Task: estimate the DFT (r2SCAN) result for double perovskite strontium yttrium niobate.
Answer: magnetization M 0.00 Bohr magnetons per atom

Task: estimate the evGW0 from r2SCAN result for cadmium orthoborate (P-1).
Answer: evGW0 direct band gap 4.51 eV

Q: What does r2SCAN+rVV10 give for AlV(P2O7)2 (P-1)?
A: The formation energy is -2.53 eV atom⁻¹.

Task: estimate the DFT (r2SCAN) result for strontium thioaluminate (Fddd).
Answer: ρ 2.73 g/cm³, energy relative to competing phases -91 meV per atom and atomization energy per atom 4.67 eV atom⁻¹

Q: What does DD-r2SCANH with spin-orbit coupling give for Ca2Cs2SbAs (Pmma)?
A: The calculated VBM–CBM gap is 2.69 eV.

Task: estimate the DFT (r2SCAN) result for the (0 0 1) facet of W4As (P4/nmm).
Answer: work function Φ 4.41 eV

Q: What does DFT (r2SCAN) give for Tl7Pd29 (Pmm2) (remark: the magnetic order is undecided)?
A: The highest magnetic moment on any atom is 0.12 μB, the spontaneous magnetization is 0.02 T, the modulus of the electron spin polarization P(EF) is 20 % and the energy gain of the FM state over the most stable alternative spin configuration is 1 meV per magnetic atom.

Task: estimate the DFT (r2SCAN) result for lanthanum monosilicide (Cmcm).
Answer: volume 25.8 Å³ per atom
In experiments on LaSi (Pnma), the volume is 25.16 Å³/atom (diffraction).